Simulation summary

rhombohedral Ta$_2$VC$_2$ in R$\bar{3}$m, No. 166 | GGA-PBEsol | formation energy -0.60 eV/atom
rhombohedral Mg$_2$Zn$_3$Al in R$\bar{3}$m, No. 166, (0001) plane strained biaxially by +0.8% | r²SCAN | strain normal to the (0001) plane -0.625 %
trigonal Ni$_9$CdIn$_2$ in P$\bar{3}$m1, No. 164, cell parameters taken from Pt$_9$CdIn$_2$ | HISS | calculated band gap 0.00 eV
tetragonal MgPtCu$_2$ in P4/mmm, No. 123 | GGA-PBEsol | resistivity times mean free path, ρλ (mean over directions) 13.68 10⁻¹⁶ Ω m² | resistivity times mean free path, ρλ (in the basal plane) 11.89 10⁻¹⁶ Ω m² | resistivity times mean free path, ρλ (along c) 19.55 10⁻¹⁶ Ω m² | Poisson's ratio (Hill average) 0.301 | longitudinal speed of sound in a polycrystal 4.741 km/s | transverse speed of sound in a polycrystal 2.528 km/s
tetragonal Pb$_5$C$_4$Ge in I$\bar{4}$m2, No. 119 | r²SCAN | lowest optical phonon at the zone centre (negative if imaginary) 30.42 cm⁻¹
YbMg2Sb2 in P-3m1 | rVV10 | volume 28.9 Å³/atom; vs measured: volume 28.24 Å³/atom (diffraction)
orthorhombic Mo$_2$Ru$_3$Ag$_3$ in Amm2, No. 38 | GGA-PBEsol | formation energy 0.38 eV/atom
VO$_2$(R), external pressure of 10 GPa | GGA-PBEsol | volume 9.3 Å³/atom; vs measured: VO2 (P42/mnm) at ambient pressure: volume 9.77 Å³/atom (diffraction)
tetragonal Tl$_2$MnSnSe$_4$ in I$\bar{4}$2m, No. 121 | MACE-MPA-0 (machine-learned potential) | formation energy -0.43 eV/atom
Ca3CoC4 in C2/m, -0.5% biaxial strain in the (100) plane | PET-OMat-S (machine-learned potential) (remark: doubtful: it relaxed to a cell whose proportions differ from the given one's by over 8%; without LO-TO splitting) | highest zone-center phonon frequency 1635 cm-1
cubic LaSn$_2$ in Fd$\bar{3}$m, No. 227 | r2SCAN+SOC | density of states within about 0.2 eV of the Fermi level 0.739 states/eV per atom
trigonal MgCd$_2$Bi$_2$ in P$\bar{3}$m1, No. 164 | r²SCAN | density 7.767 g/cm³ | mean distance to the nearest neighbour 3.033 Å | lattice constant a 4.659 Å | lattice constant c 7.588 Å | mean distance from the Bi site to its 7 nearest neighbours 3.066 Å
tetragonal WO$_3$ in P$\bar{4}$2$_1$m, No. 113, (001) plane strained biaxially by -0.75% | GGA-PBEsol (remark: doubtful: the cell's symmetry or starting geometry may have kept it from a lower structure) | volume 13.9 Å³/atom; vs measured: unstrained WO3 (P21/c): volume 13.24 Å³/atom (diffraction)
hexagonal RbAgTe in P$\bar{6}$m2, No. 187 | HSE | calculated band gap 1.21 eV
rhombohedral Ca$_4$MgSe$_5$ in R$\bar{3}$m, No. 166 | GGA-PBEsol | long-wavelength refractive index (mean over directions) 2.455 | birefringence (extraordinary less ordinary index) 0.002
rhombohedral NaBaSrO$_6$I in R3, No. 146 | r²SCAN | volume 17.9 Å³/atom
cubic V$_3$RuN in Pm$\bar{3}$m, No. 221 | r²SCAN | formation energy -0.64 eV/atom
orthorhombic SmIrPt in Imma, No. 74 | HSE | density of states within about 0.2 eV of the Fermi level 0.761 states/eV per atom | spin polarisation near the Fermi level 35.12 % | largest spin moment on one atom 5.235 μB
tetragonal TiNiCo$_5$ in P4/mmm, No. 123, cell parameters taken from TiNiPt$_5$ | r²SCAN (remark: doubtful) | calculated band gap 0.00 eV
cubic Ti$_4$C in Pm$\bar{3}$m, No. 221 | mBEEF | volume 14.9 Å³/atom
tetragonal Ba$_2$SiO$_4$ in I4/mmm, No. 139 | HSE | volume 13.9 Å³/atom; vs measured: Ba2SiO4 (Pnma): volume 15.84 Å³/atom (diffraction)
tetragonal CaOsPtSi$_2$ in I$\bar{4}$m2, No. 119 | MACE-MPA-0 (machine-learned potential) | elastic constant C44 53.62 GPa | Poisson's ratio (Hill average) 0.307 | longitudinal speed of sound in a polycrystal 4.826 km/s | transverse speed of sound in a polycrystal 2.547 km/s | elastic Debye temperature 329.4 K
Rb3Al2GaBi3H3 in R3, +3% uniaxial strain along [1-100] | r²SCAN | volume 28.4 Å³/atom
NaRhSe2 in R-3m | GGA-PBEsol (remark: without LO-TO splitting) | highest zone-center phonon frequency 240 cm-1